Calculated properties

At the MACE-MPA-0 (machine-learned potential) level, a neutral N interstitial in TaNbN in P31m (27-atom cell, from the pure elements) shows a defect formation enthalpy ΔH_f of -1.63 eV. At the DFT (PBE) level, tetragonal CeGa₂Al₂ in I4/mmm, no. 139 shows a magnetization M of 0.14 Bohr magnetons per atom. According to DFT (PBEsol), the (100) surface of Cu2Sb-type MnAlGe in P4/nmm (5.8 Å film) has a work function Φ of 4.64 eV. According to DFT-LDA, the (001) surface of MgGeO3 in C2/m (6.2 Å film) has an EA of 4.42 eV. At the PET-OMAD-S (machine-learned potential) level, tetragonal V₅B₂Pb in I4/mcm, no. 140 shows an atomic volume of 12.7 A^3/atom. At the HSE06 hybrid DFT level, monoclinic Sn₂Ge₂AsS₂Cl in Pm, no. 6 shows a calculated energy band gap of 0.64 eV. At the DFT-LDA level, orthorhombic HfZrO₄ (HZO) in Pban, no. 50 shows a calculated energy band gap of 4.15 eV. According to r2SCAN meta-GGA, orthorhombic HfTiZr₃N₅ in Imm2, no. 44 has a DOS within ~0.4 eV of E_F of 0.341 states/eV per atom. According to HSE06 hybrid DFT, tetragonal Ca₂ZnN₂(110) in I4/mmm, no. 139 (10.0 Å thick film) has a calculated energy band gap of 1.87 eV. Experimentally, bulk Ca2ZnN2 (crystalline Ca2ZnN2, I4/mmm) has a band gap of 1.6 eV (powder). At the DFT (PBE) level, monoclinic Al₃InP₂Sb₂(010) in Cm, no. 8 (6.3 Å thick film) shows an EA of 4.82 eV. According to DFT (PBE), a neutral v_Cu center (8-fold site) in triclinic Ba₂NaAgCu₂O₄ in P-1, no. 2 (simulation box of 30 atoms) has a total spin magnetic moment of the cell of 1 μ_B and a largest on-site spin moment of 0.141 μ_B. At the DFT (PBEsol) level, LuPd3 in Pm-3m shows a lattice constant a of 4.006 Å, a density of 12.77 g/cc, a nearest-neighbor distance averaged over all atoms of 2.833 Å and a smallest interatomic separation of 2.833 Å. Measurements on LuPd3 (Pm-3m) find a = 4.029 Å (diffraction). According to DFT (PBE), a neutral Al_W center in tetragonal WMoCuAl₅ in P4/mmm, no. 123 (simulation box of 32 atoms) has a DOS within ~0.4 eV of E_F of 0.333 states/eV per atom. At the vdW-DF level, a nanosheet of brucite-type H₂FeO₂ (N = 2 layers) shows an EA of 1.49 eV. According to DFT-LDA, cubic cesium silver indium chloride has a Voigt–Reuss–Hill shear modulus of 15.66 GPa, an aggregate Young's modulus Y (VRH) of 41.58 GPa, an elastic stiffness coefficient c11 of 70.43 GPa, an elastic stiffness coefficient c12 of 25.16 GPa, an elastic stiffness coefficient c44 of 12.19 GPa and a polycrystalline Poisson's ratio ν (Hill average) of 0.328. At the r2SCAN meta-GGA level, hexagonal SiGe(10-10) in P6₃mc, no. 186 (H-terminated 10.2 Å slab) shows an E_surf with the bulk solid and H₂ molecules as reference states of 0.213 J/m^2. According to DFT-LDA, tetragonal In₅As₂Sb₃ in I-4m2, no. 119 (remark: doubtful: it includes the strain energy of another functional's geometry) has a formation energy of -0.10 eV atom⁻¹. According to DFT (PBEsol), a nanosheet of In₂Te₅ (diindium pentatelluride) has an EA of 3.91 eV. At the DFT (PBE) level, rhombohedral Zr₂CN(11-20) in R-3m, no. 166 (9.8 Å thick film) shows a work function Φ of 3.09 eV. At the DFT (PBEsol) level, zinc-blende ZnS shows an atomic volume of 19.7 A^3/atom. Measurements on ZnS (F-43m) find a volume of 19.78 Å³/atom (diffraction). At the SCAN level, an Au_Hg center in trigonal CdHgTe₂ in P3m1, no. 156 (sublattice concentration 1/9) (remark: doubtful: it includes the strain energy of another functional's geometry) shows a substitution energy of 0.50 eV. According to DFT (PBE), VZrCN in P3m1 has a DOS within ~0.4 eV of E_F of 0.641 states/eV per atom, a spin polarization around the Fermi energy of -0.43 % and a largest on-site spin moment of 0.333 μ_B. According to PET-OMat-S (machine-learned potential), a Pt_Ag center in Ag (silver) (sublattice concentration 1/27) has a substitution energy of -0.10 eV. According to DFT (PBE), a Cr_V center in cubic VFeCoGe in F-43m, no. 216 (sublattice concentration 1/8) (remark: doubtful: the average over energy may be far from the value at the Fermi level itself, and can even change the other way) has a spin polarization around the Fermi energy of 58.76 %. According to PBE+D3(BJ), a nanosheet of trigonal HfPt₂S₆ in P-31m, no. 162 (1-layer) has an electron band mass of 1.12 mₑ. At the PBE+D3 level, B1 indium nitride(110) (8.2 Å thick film) shows a work function Φ of 4.24 eV. According to DFT (PBEsol), the (110) surface of CoCuAl in F-43m (5.8 Å film) (remark: doubtful) has a surface energy γ of 1.52 J/m^2. According to DFT-LDA, hexagonal FeRu₃ in P6₃/mmc, no. 194 has a DOS within ~0.2 eV of E_F of 0.867 states/eV per atom. At the PW91 level, zinc-blende ZnO(110) (11.5 Å thick film) shows an EA of 4.97 eV. When ZnO (P63mc) is measured, the electron affinity is 4.3 eV (n-type). At the r2SCAN meta-GGA level, a neutral v_O center (site 2 of 3) in trigonal Na₁₄Mn₂O₉ in P-3, no. 147 (simulation box of 25 atoms) shows a largest displacement of a host atom of 0.176 Å. According to revTPSS, a nanosheet of monoclinic Zr₂SSe₃ in Cm, no. 8 (1-layer) has a calculated direct band gap of 0.715 eV. At the DFT (PBE) level, tetragonal SrAl₄ in I4/mmm, no. 139 shows a DOS within ~0.4 eV of E_F of 0.290 states/eV per atom.